DFT results

| formula | symmetry | functional | cell volume per atom [Å³/atom] | experimental value |
|---|---|---|---|---|
| Lu2Si2O7 | C2/m | SevenNet-0 (machine-learned potential) | 12.7 | volume 12.51 Å³/atom (293 K, diffraction) |